Task: estimate the PET-OMat-S (machine-learned potential) result for VPd₂Ge (I4/mmm) (remark: not the ground state; without LO-TO splitting).
Answer: top zone-centre optical mode 225 1/cm

Task: estimate the r2SCANh result for BaCaMnO₄ (I4mm) (+1% uniaxial strain along [001]).
Answer: calculated VBM–CBM gap 1.84 eV

Task: estimate the DFT-r2SCAN result for Tl₄CdHgSi₂S₈ (P-42m).
Answer: orientationally averaged effective hole mass (harmonic average) 0.865 m₀ and median of the optical transition energies 5.302 eV

Q: What does DFT (LDA) give for C₆Al₂Cl₁₀N₂S₄ (P-1) (at 1.5 GPa)?
A: The electron band mass is 1.63 m₀.

Task: estimate the DFT-r2SCAN result for Cs₂PdS₂ (Cmc2₁).
Answer: mass density 4.774 g/cm3, nearest-neighbor distance averaged over all atoms 2.835 Å, unit-cell edge length a 3.716 Å, lattice parameter b 12.73 Å, unit-cell parameter c 12.84 Å and average first-shell bond length around the Cs site 3.831 Å

Task: estimate the MACE-MPA-0 (machine-learned potential) result for Ba₇GaBi₂O₂ (I4/mmm).
Answer: elastic stiffness constant C44 12.75 GPa, Poisson's ratio from the Hill-averaged bulk and shear moduli 0.282, polycrystalline longitudinal sound velocity 2.995 km/s, polycrystalline shear wave velocity 1.651 km/s and elastic Debye temperature θ_D 166.1 K

Task: estimate the BEEF-vdW result for C₁₄H₁₀Br₄FeS₉ (P-1).
Answer: calculated VBM–CBM gap 0.00 eV

Q: What does DFT-r2SCAN give for HfMnAu₆ (C2/m) (+3.6% uniaxial strain along [010])?
A: The magnetic moment is 0.56 μ_B/atom.

Task: estimate the DFT-HSE06 result for NaBaAgGeS4 (I-4).
Answer: volume per atom 24.5 Å³/atom

Q: What does DFT-r2SCAN give for CuV₂O₆ (P-1) (-1.6% biaxial strain in the (001) plane)?
A: The largest on-site spin moment is 0.662 μ_B, the strain energy E_s is 1.559 meV/atom and the avg. in-plane stress (+ = tension) is -1.224 GPa.
As measured, unstrained CuV2O6 (triclinic, P-1) has an ordered moment of 0.7 μB (for Cu, 0 K, powder neutron diffraction with NMR extrapolation).

Q: What does DFT-PBE give for Ca2Co2NiGe2 (Pmma)?
A: The volume per atom is 18.1 Å³/atom.

Q: What does GW (G₀W₀@r2SCAN) give for Sb2Te3 (P-3m1) (+1% uniaxial strain along [1-100])?
A: The calculated VBM–CBM gap is 0.57 eV.
In experiments on unstrained Sb2Te3 (rhombohedral, R-3m), the band gap is 0.3 eV.

Task: estimate the DFT-r2SCAN result for Cs₄Pb₄I₃Cl₉ (Pm) (+3% biaxial strain in the (100) plane).
Answer: volume per atom 38.5 Å³/atom

Task: estimate the DFT-PBEsol result for PdNi₂InSb (P3m1).
Answer: lowest optical phonon frequency at Γ (imaginary shown as negative) 88.91 1/cm

Q: What does DFT-HSE06 give for MgIn₂SiN₄ (I-42m)?
A: The calculated VBM–CBM gap is 2.47 eV.

Q: What does DFT-PBEsol give for Y₃CuAg₂Ga₃ (P-62m)?
A: The electronic DOS in a window of about ±0.2 eV centered on the Fermi energy is 0.529 states/eV per atom.